- C3HfTa2V (R3m): MACE-MPA-0 (machine-learned potential) E_form -0.6 eV per atom
- FeSiTi (P6_3/mmc): PET-OMat-S (machine-learned potential) Hill shear modulus 25.85 GPa, modulus of elasticity (Hill average) 73.54 GPa, C11 242.1 GPa, C12 173.4 GPa, C13 121.3 GPa, C33 167.0 GPa
- CrIr7 (Fm-3m): PBEsol lowest q = 0 optical phonon frequency ν_opt (minus sign if imaginary) 92.30 cm^-1
- NbSe2Te2Ti (P3m1): SCAN (remark: doubtful: it includes the strain energy of another functional's geometry) E_form -0.8 eV per atom
- stannic sulfide (R-3m), +1.5% biaxial strain in the (10-10) plane: r2SCAN+D3(BJ) effective mass of electrons 0.53 mₑ
- PSbSiZn (Cc): PBEsol (remark: doubtful) orientationally averaged electronic relative permittivity ε_r,∞ 14.43, long-wavelength refractive index n_∞ averaged over polarisation directions 3.798
- AuBr2Cs2I3 (P-1): r2SCAN theoretical lowest direct bandgap 0.406 eV
- rock-salt CdTe (Fm-3m), -0.75% biaxial strain in the (111) plane: PBEsol cell volume per atom 27 Å^3/atom [measured: unstrained CdTe (F-43m): volume 34.01 Å³/atom (diffraction)]